Calculated properties

Boltzmann equation in r2SCAN+U run on orthorhombic SnVO4 in No. 65 (remark: without scattering by spins) finished: ratio of maximum to minimum directional lattice thermal conductivity at room temperature from the Boltzmann transport equation with r2SCAN+U = 1.73, lowest directional κ_L at room temperature (r²SCAN+U) = 16.3 W m⁻¹ K⁻¹, Tr(κ_ph)/3 at room temperature from the phonon Boltzmann equation at the r2SCAN+U level = 22.31 W m⁻¹ K⁻¹
HSE06, on the structure from r2SCAN, of the electrons alone, at long wavelengths run on Mg2Ge3O8 in P63mc finished: birefringence at the HSE06 level = 0.160, refractive index n (HSE06) = 1.805
r2SCAN run on orthorhombic W2OsB2(031) surface in No. 58 finished: work function Φ = 4.94 eV
r2SCAN+rVV10 run on monoclinic ordered Cd0.5Zn0.5Te0.25Se0.75 in No. 5 finished: computed band gap = 1.27 eV
r2SCAN+rVV10, from the optical spectrum run on Hf4CN in I41md finished: ħω_p (Drude) = 3.67 eV
r2SCAN+rVV10 run on Ba2Nd3Te6 in C2/m finished: V/N = 39.3 Å³ per atom
r2SCAN, from the Fermi surface run on hexagonal Ti3ZnB4 in No. 187 finished: ⟨ħω_p⟩ = 3.93 eV
r2SCAN run on monoclinic Sr5P8 in No. 12 finished: V/N = 25.9 Å³ per atom
PBEsol run on orthorhombic Ho5Tl2Sb2(001) surface in No. 64 finished: work function Φ = 3.11 eV
HSE06 run on rhombohedral Ca2TmSbO6 in No. 148 (remark: 4f moments left out) finished: net magnetic moment μ = 0.00 μ_B/atom
r2SCAN run on Sn2Te5 in R-3m, (0001) surface finished: work function Φ = 4.90 eV
r2SCAN run on cubic KH (potassium hydride) in No. 225 finished: phonon thermal conductivity κ_ph in the direction where it is highest, from the Boltzmann equation with r2SCAN at room temperature = 7.88 W m⁻¹ K⁻¹
revTPSS run on Au (gold) finished: V/N = 17.0 Å³ per atom; vs expt.: volume 16.96 Å³/atom (diffraction)
the Bethe-Salpeter equation for an X-ray absorption spectrum (on r2SCAN's bands) run on Zn2PN3 in Cmc21 (remark: at one of N's 2 sites) finished: BSE-calculated cross-section σ at the first peak of the nitrogen K-edge NEXAFS spectrum = 3.13 Mb
r2SCAN+U run on Ba3Mn2O8 in R-3m finished: D_calc = 5.33 g/cm3, formation energy ΔE_cp relative to the most competing phases = 0 meV per atom; vs expt.: density 5.25 g/cm³
r2SCAN run on Zr2GeAs3 in P-4m2 finished: ratio of the second-largest to the largest principal plasma energy = 1, integrated solar absorptance A_sol of an optically flat surface = 47 %, daylight transmittance at a film thickness of 10 nm = 24 %, plasmonic FOM (−Re ε/Im ε) at 633 nm = 0.00, 633 nm reflectivity = 46 %, reflectance difference between polarizations at 633 nm = 3 points